DFT results

LDA gives Fe in Im-3m ((001) biaxial strain, ε = -1.6%) an average volume per atom of 10.3 Å^3/atom. Experimentally, unstrained Fe (Im-3m) has a volume of 11.64 Å³/atom (10 K, diffraction).

GFN1-xTB (tight binding) predicts that Mo4SSe7 in Cm ((100) biaxial strain, ε = +0.8%) (remark: doubtful: it relaxed to a cell whose proportions differ from the given one's by over 8%) has an average volume per atom of 20.2 Å^3/atom.

PBEsol gives AgThCuS3 in Cmcm (fixed KThCuS3 cell) a lowest zone-centre optic mode frequency (negative when imaginary) of 30.30 cm^-1.

optB88-vdW gives WVSeTe3 in P3m1 a calculated energy gap of 0.00 eV.

PBE predicts that EuBaHfTiO6 in F-43m (fixed EuSrHfTiO6 cell) has a ⟨dNN⟩ of 2.156 Å and an average distance from the Ba site to its 12 nearest neighbors of 2.852 Å.

LDA gives alpha-cristobalite SiO2 in P41212 an energy per atom referenced to the P6422 structure of -0.91 meV atom⁻¹.

PBE0@PBE gives Ge3SiO8 in P2 a calculated minimum vertical band gap of 5.268 eV.

PBE predicts that NiPt in R-3m (fixed IrPt cell) has a magnetic moment per atom of 0.51 μB/atom. When unstrained NiPt (disordered, Fm-3m) is measured, the saturation moment per atom is 0.25 μB (disordered, vibrating sample magnetometer).

PBEsol predicts that SnSi2Ge3 in P3m1 (+3% biaxial strain in the (0001) plane, other dimensions held) has a ⟨dNN⟩ of 2.464 Å, a shortest Ge–neighbor distance in the first coordination shell of 2.407 Å and a largest Ge–ligand distance in the first coordination shell of 2.671 Å.

r2SCAN predicts that Ta2WSi6 in C222 has an average volume per atom of 14.1 Å^3/atom.

PBEsol predicts that RuNiAl4 in R-3m ((10-10) biaxial strain, ε = +1%) has an electronic density of states near the Fermi level (within about 0.2 eV) of 0.545 states/eV per atom, an energy difference ΔE with respect to the unstrained lattice of 1.624 meV atom⁻¹ and an average in-plane stress (σxx + σyy)/2 (tensile > 0) of 1.723 GPa.

PET-OMAD-S (machine-learned potential) gives TaPbGe2 in P-4m2 an average volume per atom of 28.4 Å^3/atom.

PBEsol predicts that beta-NiMn (uniaxial strain ε = -1.5% along [111]) has an average volume per atom of 11.8 Å^3/atom. In the lab, unstrained NiMn (Pm-3m) shows a volume of 13.23 Å³/atom (diffraction).

r2SCAN predicts that Li2NbSe2 in Fmm2 has a density of 4.255 g/cm3, a ⟨dNN⟩ of 2.547 Å, a unit cell dimension a of 8.266 Å, a b of 8.543 Å and a c of 11.70 Å.

PBE gives GdScO3 in Pnma (-1.5% biaxial strain in the (001) plane, other dimensions held) a ⟨dNN⟩ of 2.125 Å, a shortest Sc–neighbor distance in the first coordination shell of 2.086 Å and a largest Sc–ligand distance in the first coordination shell of 2.110 Å.

PBE predicts that Mg2PCl in R3m ((0001) biaxial strain, ε = +1.2%) has an energy difference ΔE with respect to the unstrained lattice of 2.127 meV atom⁻¹ and an average in-plane stress (σxx + σyy)/2 (tensile > 0) of 1.083 GPa.

AM05 gives CsYCdSe3 in Cmcm ((010) biaxial strain, ε = +1%) an energy difference ΔE with respect to the unstrained lattice of 1.247 meV atom⁻¹ and an average in-plane stress (σxx + σyy)/2 (tensile > 0) of 0.695 GPa.

r2SCAN gives KLaZr2O6 in Pmm2 (remark: doubtful) a ΔEf of -3.49 eV atom⁻¹.

PET-MAD-S 1.6+D3(BJ) (machine-learned potential) gives In2SeS in P-6m2 a VRH shear modulus G of 16.26 GPa, an E_Hill of 41.48 GPa, a C11 of 73.63 GPa, a C12 of 26.73 GPa, a C13 of 13.72 GPa and a C33 of 39.27 GPa.

PET-OMAD-S (machine-learned potential) gives PtAgRu3 in R3m a lowest zone-centre optic mode frequency (negative when imaginary) of 62.05 cm^-1.

MACE-MPA-0 (machine-learned potential) predicts that cubic CaZrO3 in Pm-3m has a lowest zone-centre optic mode frequency (negative when imaginary) of -162.3 cm^-1.

PBEsol predicts that TaOS in Pmn21 has a density of 8.294 g/cm3, a ⟨dNN⟩ of 2.101 Å, a unit cell dimension a of 3.097 Å, a b of 5.639 Å, a c of 5.251 Å and an average distance from the S site to its 3 nearest neighbors of 2.426 Å.

PBEsol predicts that AlNbO4 in P21/c (pressure: 9 GPa) has a largest O–ligand distance in the first coordination shell of 2.012 Å and a change in cell volume of -3.287 %.

SevenNet-0 (machine-learned potential) predicts that HfZrTaN3 in P3m1 has a bulk modulus B0 of 303 GPa.

PET-MAD-S 1.6 (machine-learned potential) gives TaSi4C5 in R3m an average volume per atom of 11.1 Å^3/atom.

r2SCAN predicts that HfW2CN2 in P3m1 (on the lattice of HfNb2CN2) has a ⟨dNN⟩ of 2.187 Å and an average distance from the W site to its 6 nearest neighbors of 2.226 Å.

r²SCAN+rVV10 predicts that GeSn3O4 in Cm has a mh* (harmonic average over directions) of 0.782 m_0.

PBEsol+U gives cubic Cu3N (uniaxial strain ε = -3.6% along [001]) (remark: doubtful) a σ_uniaxial (tensile > 0) of -9.821 GPa.

PBEsol predicts that Ga2PSb in P-4m2 (+3% biaxial strain in the (001) plane) has a calculated energy gap of 0.00 eV.

r2SCAN gives Ta2CGe in R-3m an average volume per atom of 14.4 Å^3/atom.

PET-OMAD-S (machine-learned potential) gives Ti2NF2Cl in Pmmm (under uniaxial strain of -3% in the [010] direction, other dimensions fixed) an energy difference ΔE with respect to the unstrained lattice of 13.34 meV atom⁻¹ and a σ_uniaxial (tensile > 0) of -10.87 GPa.

r²SCAN+D3(BJ) predicts that MgSn5O6 in Cm (pressure: 6 GPa) has an average volume per atom of 15.1 Å^3/atom.